Simulation summary

Crystal; Symmetry; Functional; Remark; Cell volume per atom [Å^3/atom]; experiment
Pt8Ag3PdGe4; No. 8; HSE06; -; 15.7; -
ordered Mg0.4Hg0.6Te0.3S0.5Se0.2; No. 5; r2SCAN; -; 28.2; -
ordered Ga0.75Al0.25P0.5Sb0.375As0.125; No. 8; HSE06; -; 23.7; -
CoCuAl2; No. 225; SevenNet-0 (machine-learned potential); -; 12.2; -
ZrNiGe; P63mc; r²SCAN+rVV10; -; 15.7; -
Yb2NbAsO8; No. 119; HSE06; -; 13.2; -
Sr2ZnSb2; No. 36; HSE06; -; 32.5; -
Hf2Ta2Te3SSe4; Cm; r²SCAN+D3(BJ); -; 25.3; -
PrSF; No. 129; PBEsol; -; 17.3; volume = 18.13 Å³/atom (diffraction)
Ag2TcBr6; No. 148; rVV10; -; 26.8; -
Au8In2Ge; No. 71; PBEsol; -; 18.7; -
HfAl3; No. 69; PBEsol; -; 16.9; -
double perovskite La2MnNiO6; No. 14; PBEsol; -; 11.3; -
WRh2Co; Ama2; PET-OMat-S (machine-learned potential); -; 13.5; -
Mg2Cd4S2TeSe3; C2; PET-OMat-S (machine-learned potential); -; 23.0; -
BaCa2Zn11; Immm; HSE06; -; 19.8; -
Ti4AuC2As; No. 187; r2SCAN; -; 13.6; -
GeSbTe3; R3m; r²SCAN+rVV10; -; 30.1; -
La3CoC4; No. 2; MACE-MPA-0 (machine-learned potential); -; 17.0; -
BaPbAlBiO6; F-43m; HSE06; -; 13.0; -
BaGaAlSe4; P4/nbm; PET-OMAD-S+D3(BJ) (machine-learned potential); -; 26.6; -
Mg3Cd2HgTe6; No. 8; r2SCAN; -; 34.6; -
KTe; P63/mmc; PET-OMat-S (machine-learned potential); -; 42.9; volume = 42.70 Å³/atom (diffraction)
RbTbS2; No. 166; MACE-MPA-0+D3(BJ) (machine-learned potential); -; 26.9; volume = 27.48 Å³/atom (293 K, diffraction)
Co7Ge3; C2/m; MACE-MPA-0 (machine-learned potential); -; 11.5; -
La8CoPd3; No. 166; MACE-MPA-0 (machine-learned potential); doubtful: it relaxed to a cell whose proportions differ from the given one's by over 8%; 32.7; -
ordered Ta0.75Nb0.25CoP; No. 6; r2SCAN; -; 12.5; -
ZrTa7C4; No. 156; PBEsol; -; 13.9; -
sinoite (Si2N2O); -; SevenNet-0 (machine-learned potential); -; 12.2; volume = 11.76 Å³/atom (diffraction)
BeGeP2; No. 43; MACE-MPA-0 (machine-learned potential); -; 17.7; -
HfCoGe; No. 62; MACE-MPA-0 (machine-learned potential); -; 15.3; -
Mg2SeTe; I-42d; SCAN+rVV10; -; 29.4; -